C18H10Cl2N4O4 (P-1): calculated and measured properties

Volume: calculated: r²SCAN+rVV10 10.17 Å³/atom | experiment: 10.95 Å³/atom (293 K, diffraction); 10.88 Å³/atom (293 K, diffraction)